Calculated properties

Q: What does MACE-MPA-0 (machine-learned potential) give for neutral antisite Ti on the Nb sublattice (Ti_Nb) in TiNbRu2 [Fm-3m] (32-atom cell, from the pure elements)?
A: The energy of formation is -1.3 eV.

Task: estimate the DFT-LDA result for Sb substituting for Se in Li4SrSe2Br2 [P4/mmm] (1 in 8) (remark: doubtful: it includes the strain energy of another functional's geometry).
Answer: ΔE_sub 3.5 eV

Task: estimate the DFT (PBE) result for Tl3NS3 [R3m] (remark: doubtful: the gap is so narrow that the bands may be inverted).
Answer: conduction-band effective mass 0.70 m_0

Q: What does DFT-LDA give for the (11-20) ordered InAs0.5Sb0.5 surface [P3m1] (6.7 Å film)?
A: The calculated bandgap energy is 0.7 eV.
Experiment gives InAs0.5Sb0.5 (alloy, zinc blende, F-43m) a band gap of 0.11 eV (film, 5 K, magneto-infrared transmission).

Q: What does DFT (PBEsol) give for the (11-20) ordered CdSe0.5Te0.5 surface [P3m1] (6.8 Å film)?
A: The electron affinity (EA) is 4.0 eV.

Task: estimate the AM05 result for neutral antisite Cu on the Al sublattice (Cu_Al) in 2H-CuAlO2 [P6_3/mmc] (32-atom cell, from the pure elements) (remark: doubtful: it includes the strain energy of another functional's geometry).
Answer: energy of formation 6.5 eV

Task: estimate the DFT (PBEsol) result for AlPO4 [I-4].
Answer: a 5.022 Å, unit-cell parameter c 7.427 Å, theoretical density 2.162 g/cm^3, mean nearest-neighbour distance 1.579 Å and shortest interatomic contact 1.543 Å
When AlPO4 (berlinite, P3121) is measured, the density is 2.56 g/cm³.

Q: What does DFT (PBE) give for the (10-11) PtTe surface [R-3m] (13.5 Å film) (remark: doubtful: it includes the strain energy of another functional's geometry)?
A: The surface energy γ is 0.7 J/m^2.